First-principles data

formula	symmetry	case	theory	remark	result	experiment
hcp Ag	P63/mmc	(0001) surface, 9.5 Å film	SCC-DFTB (tight binding)	-	density of states within about 0.2 eV of the Fermi level 0.362 states/eV per atom	-
MnAu2	I4/mmm	-	DFT (PBE)	-	density of states within about 0.2 eV of the Fermi level 0.314 states/eV per atom; mean Fermi velocity 8.146 10⁵ m/s; spin polarisation near the Fermi level -1.04 %; largest spin moment on one atom 3.867 μB	ordered moment 3.6 μB (powder, for Mn, 0 K, neutron diffraction)
Ti<sub>2</sub>IrNiGe<sub>2</sub> (100)	Pmn2<sub>1</sub>, No. 31	7.7 Å slab	DFT (PBEsol)	-	density of states within about 0.2 eV of the Fermi level 0.850 states/eV per atom	-
aluminum (Al)	-	(110) face, 17.0 Å slab	DFT (PBE)	doubtful	density of states within about 0.2 eV of the Fermi level 0.505 states/eV per atom	-
Pd	Fm-3m	(001) surface, 13.8 Å film	DFT (PBE)	-	density of states within about 0.2 eV of the Fermi level 2.252 states/eV per atom	-
ZrGa<sub>2</sub> (010)	Cmmm, No. 65	19.5 Å slab	DFT (PBEsol)	-	density of states within about 0.2 eV of the Fermi level 0.371 states/eV per atom	-
TlIn (10-10)	R-3m, No. 166	4.0 Å slab	DFT (PBE)	doubtful	density of states within about 0.2 eV of the Fermi level 0.610 states/eV per atom	-
MnAuZn<sub>2</sub> (110)	P4/mmm, No. 123	5.9 Å slab	DFT-LDA	-	density of states within about 0.2 eV of the Fermi level 0.631 states/eV per atom; spin polarisation near the Fermi level -23.86 %; largest spin moment on one atom 3.479 μB	-
TaW<sub>2</sub>Si<sub>6</sub> (100)	C2/m, No. 12	11.9 Å slab	DFT (PBEsol)	-	density of states within about 0.2 eV of the Fermi level 0.503 states/eV per atom	-
CrB-type CaSi	Cmcm	(001) surface, 3.9 Å film	DFT (PBE)	-	density of states within about 0.2 eV of the Fermi level 1.236 states/eV per atom	-
ordered Hf<sub>0.5</sub>Zr<sub>0.5</sub>Si	P2<sub>1</sub>/m, No. 11	-	r2SCAN meta-GGA	-	density of states within about 0.2 eV of the Fermi level 0.219 states/eV per atom	-
TiVSi<sub>4</sub> (110)	F222, No. 22	4.0 Å slab	WC	-	density of states within about 0.2 eV of the Fermi level 0.668 states/eV per atom	-
Ti<sub>3</sub>N<sub>2</sub> (0001)	R-3c, No. 167	4.8 Å slab	BLYP	-	density of states within about 0.2 eV of the Fermi level 0.954 states/eV per atom	-
ordered In<sub>0.5</sub>Ga<sub>0.5</sub>P (11-20)	R-3m, No. 166	5.7 Å slab	DFT-LDA	-	density of states within about 0.2 eV of the Fermi level 0.818 states/eV per atom	-
PdAg<sub>3</sub>	I4/mmm, No. 139	-	r2SCAN meta-GGA	-	density of states within about 0.2 eV of the Fermi level 0.262 states/eV per atom; mean Fermi velocity 11.08 10⁵ m/s	-
rock-salt HfN	Fm-3m	(001) surface, 11.3 Å film	optB88-vdW	-	density of states within about 0.2 eV of the Fermi level 0.318 states/eV per atom	-
Zr<sub>2</sub>NiZnAl<sub>2</sub> (010)	C2/m, No. 12	3.8 Å slab	vdW-DF-C09	-	density of states within about 0.2 eV of the Fermi level 0.981 states/eV per atom	-
YPt<sub>2</sub>Ga<sub>2</sub> (100)	I4/mmm, No. 139	4.1 Å slab	DFT (PBE)	-	density of states within about 0.2 eV of the Fermi level 0.586 states/eV per atom	-
PtNiGe	Pmmn, No. 59	-	r2SCAN meta-GGA	-	density of states within about 0.2 eV of the Fermi level 0.466 states/eV per atom	-
NaCl-type scandium monoselenide	-	-	DFT (PBEsol)	-	density of states within about 0.2 eV of the Fermi level 0.587 states/eV per atom; mean Fermi velocity 6.721 10⁵ m/s	-
Fe	-	(111) film, about 8 Å thick, with Mn for the outermost Fe	DFT (PBEsol)	doubtful	density of states within about 0.2 eV of the Fermi level 1.347 states/eV per atom	-
SrMn<sub>2</sub>As<sub>2</sub> (11-20)	P-3m1, No. 164	4.0 Å slab	DFT (PBE)	not the ground state	density of states within about 0.2 eV of the Fermi level 0.668 states/eV per atom; spin polarisation near the Fermi level -44.66 %; largest spin moment on one atom 3.532 μB	-
WMoC (11-20)	P3m1, No. 156	7.6 Å slab	DFT (PBE)	-	density of states within about 0.2 eV of the Fermi level 0.700 states/eV per atom	-
ordered ThSi<sub>0.5</sub>Ge<sub>0.5</sub>	-	(010) slab, ≈12-Å-thick layer with the outermost Th substituted by Lu, indices in the ordered crystal's lattice basis	DFT (PBEsol)	-	density of states within about 0.2 eV of the Fermi level 0.881 states/eV per atom	-